| crystal | space group | case | functional | remark | calculated band gap Eg [eV] | measured |
|---|---|---|---|---|---|---|
| cubic perovskite CdCsF₃ | Pm3̄m | - | PBEsol0 | - | 5.44 | - |
| α-cristobalite SiO₂ | - | P = 12 GPa | PBE+D3(BJ) | - | 5.99 | SiO2 (phase not stated) at ambient pressure: band gap 9.0 eV (300 K) |
| Rb3ZnCl5 | I4/mcm | - | HSE06@PBE | - | 5.74 | - |
| orthorhombic SnGe₂SiO₈ | Pmmn | - | HSE06@PBE | - | 3.72 | - |
| rhombohedral Ga₇P₅As₂ | R3m | - | HSE | - | 1.93 | - |
| trigonal SnWS₂Se₂ | P3m1 | - | GGA-PBE | - | 0.00 | - |
| sinoite (Si₂N₂O) | - | uniaxial [100] strain of -1.2% | GGA-PBE | - | 5.26 | - |
| cubic CsSnBr3 | Pm-3m | - | LDA (VWN) | - | 0.44 | - |
| hexagonal NaS | P6₃/mmc | - | HSE | - | 0.00 | - |
| CsBa2AsBr2 | P-6m2 | +1.5% biaxial strain in the (0001) plane, other dimensions held | GGA-PBE | - | 1.05 | - |
| TaTi3Si3Ge | Pm | - | r²SCAN | - | 0.00 | - |
| monoclinic Al₂Ga₄InYN₈ | Pm | - | GGA-PBEsol | - | 1.45 | - |
| orthorhombic VKSO₆ | P2₁2₁2₁ | [100], [010] shear strain component = +1.8% | LDA | - | 1.78 | - |
| Rb2PdI6 | Fm-3m | +3% uniaxial strain along [111], other dimensions held | HSE06+D3(BJ) | - | 0.46 | - |
| rock-salt ScN | Fm3̄m | - | HSEsol | - | 0.85 | band gap 0.9 eV |
| monoclinic Ti₅CN₄ | C2/m | (001) plane strained biaxially by -3%, remaining dimensions unchanged | LDA | - | 0.00 | - |
| orthorhombic GeSi₃O₈ | Cmmm | - | GW (G₀W₀@PBE) | - | 6.63 | - |
| orthorhombic Al₂B₂N₃As | Pmm2 | - | r²SCAN | - | 0.00 | - |
| orthorhombic SiGe₃O₈ | Immm | biaxial ε∥ = +3%, (001) plane | GLLB-SC | - | 3.44 | - |
| CsLuC2O6 | C2/c | - | HSE06@PBE | - | 6.55 | - |
| cubic Cd₃ZnTe₄ | P4̄3m | - | LDA (VWN) | - | 0.60 | - |
| 4H-CdI₂ | - | - | GW (G₀W₀@PBEsol) | - | 3.28 | band gap 3.47 eV (an indirect gap, at an unstated temperature, from the absorption edge) |
| monoclinic SnFeLiO₄ | C2 | same cell size and shape as LiFeTiO₄ | GGA-PBE | doubtful | 0.91 | - |
| monoclinic CsHSO₄ | P2₁/c | biaxial ε∥ = -1%, (100) plane | PBE+D3(BJ) | - | 5.75 | - |
| ScBiS₃ | - | 2D sheet | HSEsol | - | 2.78 | - |
| orthorhombic In₃GaPAs₃ | Amm2 | - | GGA-PBEsol | - | 0.00 | - |
| trigonal Mo₃Nb₂HfN₆ | P3m1 | - | GGA-PBEsol | - | 0.00 | - |
| trigonal Sc₂BN₃ | P3̄m1 | - | HSEsol | - | 1.07 | - |
| YSc2N3 | P-3m1 | - | HSE03 | doubtful: the step to a band edge, which was taken from another method's bands, may not hold here | 0.73 | - |
| tetragonal K₄AsI | I4/mmm | - | LDA | - | 0.00 | - |
| rhombohedral Ga₅P₄As | R3m | - | GGA-PBEsol | - | 1.25 | Ga5P4As (alloy, F-43m): band gap 2.2 eV (300 K) |
| Ge₂SSe | - | 2D sheet | GGA-PBEsol | - | 1.03 | - |